First-principles data

orthorhombic rubidium aluminate in No. 61; r2SCAN meta-GGA; G: 43 GPa; modulus of elasticity: 108 GPa
cubic B₄As₃P in No. 215; r2SCAN meta-GGA; calculated Eg: 1.4 eV
Zn(OH)2·H2O in P31c; r2SCAN, of the electrons alone, at long wavelengths; linear birefringence: 0.037; optical index n: 1.476
rhombohedral CuSc₂PS₂ in No. 160; r2SCAN meta-GGA; B0: 94 GPa
(203) tetragonal Mg₆GeSb surface in No. 129; r2SCAN+rVV10; surface formation energy: 0.8 J/m2
tetragonal Cu₆Be₆Zn in No. 139; r2SCAN meta-GGA; E_form: -0.1 eV/atom
tetragonal Ag₂BeSiS₄ in No. 121; HSE06 hybrid DFT; V/N: 19 Å3/atom
MnCo3Al2 in P4/mmm; r2SCAN meta-GGA; G: 124 GPa; modulus of elasticity: 304 GPa
(101̄4) rhombohedral B₆TeO₁₂ surface in No. 148; r2SCAN meta-GGA; IP: 7.4 eV
tetragonal Ag₂ZnGeTe₄ in No. 82; r2SCAN+rVV10; mass density: 5.99 g/cm³; E_compound − E_competing phases: -1 meV/atom; cohesive energy: 2.94 eV/atom
monoclinic As₂Se₂S in No. 12; r2SCAN+rVV10; magnetization M: 0.0 μB per atom
tetragonal rhodium vanadate in No. 109; r2SCAN+U; V/N: 10 Å3/atom
Si(BO3)F in R3; r2SCAN meta-GGA; εs: 3
monoclinic Cs₄RbSnP₃ in No. 14; r2SCAN+rVV10; magnetization M: 0.0 μB per atom
orthorhombic Li₄ZnGa₂ in No. 63; r2SCAN meta-GGA; E_form: -0.3 eV/atom
ZnCN2 in R-3m, (01-12) surface; r2SCAN+rVV10; surface formation energy: 0.6 J/m2
hexagonal Dy₂Fe₂Te in No. 194, double counting: fixed, bands: r2scan, kelvin: 600, wavelength: 5000; r2SCAN+DMFT at 600 K with no U on the anions and a fixed double counting (remark: 4f levels left out); paramagnetic gap from the DMFT optics calculation: 0.0 eV; DMFT reflectance at 5000 nm: 82 %; DMFT absorption coefficient at 5000 nm: 23.8 per μm; ratio of DMFT to DFT optical spectral weight up to 0.5 eV: 82 %; α_sol (flat surface, DMFT): 53 %; DMFT luminous transmittance of a 10 nm thick metallic film: 30 %
(210) monoclinic FeCoGe₂ surface in No. 4; r2SCAN meta-GGA; surface formation energy: 1.3 J/m2
GeS in C2/m; HSE06 hybrid DFT; calculated minimum direct band gap: 2.04 eV; calculated band gap with SOC: 1.48 eV [experimental value: GeS (Pnma): smallest direct gap = 1.59 eV (single crystal, 295 K, photoreflectance), band gap = 1.6 eV]
P in Cmc21; HSEsol; magnetization M: 0.0 μB per atom
monoclinic Li₃Zr₃TiNi₄In₃Pb in No. 8, temperature: 300, bands: hse06, carriers: electrons, doping: 19; perturbation theory (r2SCAN); electronic contribution to the dielectric constant as entered in AMSET: 23.2
CdIn6As4Se4 in F-43m; r2SCAN+rVV10; E_form: -0.5 eV/atom
orthorhombic KCaTa₂O₆ in No. 31; r2SCAN meta-GGA; E_form: -3.0 eV/atom
HfPt15In2Sn2 in P4/mmm; r2SCAN meta-GGA; E_form: -0.6 eV/atom